{"compound": "CoAl", "space_group": "R-3m", "method": "PET-OMat-S (machine-learned potential)", "energy of formation [eV/atom]": -0.3, "observed": "CoAl (Pm-3m): formation enthalpy -110 kJ/mol, or -0.56 eV/atom (thermochemical measurement)"}
{"compound": "Sn₃Ge₂SiN₈", "space_group": "R3m", "method": "r2SCAN meta-GGA", "mean electron mass [m_e]": 0.22}
{"compound": "LiHg₂GaTe₄", "space_group": "I4̄", "method": "MACE-MPA-0 (machine-learned potential)", "remark": "without LO-TO splitting", "top optical phonon [cm-1]": 291}
{"compound": "dry ice (carbon dioxide)", "system": "at 1 GPa", "method": "r²SCAN+D3(BJ)", "mean electron mass [m_e]": 0.71}
{"compound": "Ca₃Ga₂O₆", "space_group": "R3̄c", "method": "GGA-PBEsol", "remark": "doubtful", "hole mass (harmonic mean over directions) [m_e]": 4.072}
{"compound": "C4H4Br2", "space_group": "P-1", "method": "r²SCAN+D3(BJ)", "mean electron mass [m_e]": 1.32}
{"compound": "SrHSeBr", "space_group": "P63mc", "method": "r2SCAN meta-GGA", "hole mass (harmonic mean over directions) [m_e]": 1.375, "shear modulus (Hill average) [GPa]": 4.26, "Young's modulus (Hill average) [GPa]": 11.93, "elastic constant C11 [GPa]": 25.69, "elastic constant C12 [GPa]": 23.26}
{"compound": "Co₅Pd₄Ni", "space_group": "P3m1", "system": "+2% uniaxial strain along [1-100]", "method": "OFR2", "net moment [μB/atom]": 1.1}
{"compound": "Fe8Co3Pt2Ni3", "space_group": "Amm2", "method": "r2SCAN meta-GGA", "density of states within about 0.4 eV of the Fermi level [states/eV per atom]": 0.745, "spin polarisation near the Fermi level [%]": -63.71, "largest spin moment on one atom [μB]": 2.973}
{"compound": "monoclinic Cr5Te8", "space_group": "C2/m", "method": "AM05", "density of states within about 0.4 eV of the Fermi level [states/eV per atom]": 0.429, "spin polarisation near the Fermi level [%]": 68.04, "largest spin moment on one atom [μB]": 3.232}
{"compound": "MnGa₂SbO₈", "space_group": "Cmmm", "system": "at 5 GPa", "method": "GGA-PBEsol", "volume [Å³/atom]": 10}
{"compound": "C4N5S3", "space_group": "P-1", "method": "r²SCAN+D3(BJ)", "volume [Å³/atom]": 14, "observed": "volume 14.26 Å³/atom (293 K, diffraction)"}
{"compound": "Pb₆SnSTe₆", "space_group": "R3m", "method": "GGA-PBEsol", "energy of formation [eV/atom]": -0.4}
{"compound": "bismuth oxysulfide", "space_group": "Pnnm", "method": "HSE06 hybrid DFT", "theoretical band gap [eV]": 1.5}
{"compound": "Ni3B2", "space_group": "Immm", "method": "MS-PBEl", "density of states within about 0.2 eV of the Fermi level [states/eV per atom]": 0.358}
{"compound": "HfSnSe4", "space_group": "P-3m1", "system": "+1% biaxial strain in the (0001) plane", "method": "r²SCAN+D3(BJ)", "remark": "without LO-TO splitting", "top optical phonon [cm-1]": 259}
{"compound": "OsBi₆O₁₂", "space_group": "R3̄", "method": "GGA-PBEsol", "volume [Å³/atom]": 15}
{"compound": "Cs₂Zn₂AsP", "space_group": "P6̄m2", "method": "TASK", "onset of strong absorption (10 per μm) [eV]": 2.373, "reflectance at 589 nm [%]": 24.30, "refractive index at 589 nm": 2.924, "extinction coefficient at 589 nm": 0.229, "refractive index at 193 nm": 1.632, "extinction coefficient at 193 nm": 1.510}
{"compound": "PtPd15", "space_group": "P-6m2", "method": "SevenNet-l3i5 (machine-learned potential)", "energy of formation [eV/atom]": 0.0}
{"compound": "Ta₈Si", "space_group": "I4/mmm", "method": "DFT-LDA", "energy of formation [eV/atom]": -0.1}
{"compound": "Sb₇O₅F₁₁", "space_group": "C2", "system": "at 2.5 GPa", "method": "PET-OMAD-S (machine-learned potential)", "volume [Å³/atom]": 14}
{"compound": "CaSnTe₂", "space_group": "P4/mmm", "method": "GGA-PBEsol", "energy of formation [eV/atom]": -1.0}
{"compound": "C₆Br₄O₆Ru₂", "space_group": "C2/m", "system": "+3.6% shear strain between [100] and [010]", "method": "HSE06+D3", "mean electron mass [m_e]": 3.38}
{"compound": "KTlInF₇", "space_group": "Immm", "system": "Imm2 order with 100% unlike pairs", "method": "GGA-PBEsol", "remark": "doubtful", "hole mass (harmonic mean over directions) [m_e]": 3.269}
{"compound": "Ge₂S₃", "space_group": "R3̄", "method": "rev-vdW-DF2", "volume [Å³/atom]": 21}
{"compound": "PbBeSTe", "space_group": "R3m", "system": "at 0.5 GPa", "method": "optPBE-vdW", "density of states within about 0.2 eV of the Fermi level [states/eV per atom]": 0.276}
{"compound": "Ti₄Fe", "space_group": "I4/m", "method": "GGA-PBEsol", "density of states within about 0.2 eV of the Fermi level [states/eV per atom]": 1.296}
{"compound": "Al2W3O12", "space_group": "Pbcn", "method": "GW (G₀W₀@r²SCAN)", "theoretical smallest direct gap [eV]": 7.593}
{"compound": "C₅H₄O₃", "space_group": "P2₁/c", "method": "HSE06+D3", "theoretical smallest direct gap [eV]": 4.722}
{"compound": "BaLaN", "space_group": "P4/nmm", "method": "HSE06 hybrid DFT", "theoretical band gap [eV]": 0.0}
{"compound": "Sc₂InTe", "space_group": "R3m", "method": "PET-OMAD-S (machine-learned potential)", "elastic constant C44 [GPa]": 43.38, "Poisson's ratio (Hill average)": 0.295, "longitudinal speed of sound in a polycrystal [km/s]": 4.293, "transverse speed of sound in a polycrystal [km/s]": 2.316, "elastic Debye temperature [K]": 265.4}
{"compound": "CdCu₂O₃", "space_group": "Cmmm", "method": "r2SCAN meta-GGA", "density [g/cm³]": 6.872, "mean distance to the nearest neighbour [Å]": 1.990, "lattice constant a [Å]": 3.869, "lattice constant b [Å]": 11.37, "lattice constant c [Å]": 3.159, "mean distance from the Cd site to its 8 nearest neighbours [Å]": 2.479}